r²SCANh gives cubic aluminum arsenide an electronic part of the relative permittivity (ε$_{el}$) of 7.89. Measurements on it find an electronic permittivity of 8.16.